hexagonal ZnNi2In in P6_3/mmc by OFR2 → average volume per atom 13.9 A^3/atom
cubic nickel disilicide in Fm-3m by OFR2 → average volume per atom 13.0 A^3/atom [experiment: volume = 13.17 Å³/atom (diffraction)]